Computed values

We ran DFT-PBEsol on LiFeSi2O6 (P21) (compare: structure) and found that its volume in PBEsol is 26.21 Å³ per atom, its formation energy in PBEsol is -2.276 eV per atom and its largest moment on an atom in PBEsol is 3.52 μB. Measurements on LiFeSi2O6 (C2/c) find a volume of 10.42 Å³/atom (diffraction).